* rhombohedral ScAlO3 (R32, No. 155): PBEsol cell volume per atom 10 Å3/atom; vs experiment: ScAlO3 (Pnma): volume 9.30 Å³/atom (293 K, diffraction)
* Li2IrOsO6 (R-3): PBE cell volume per atom 10 Å3/atom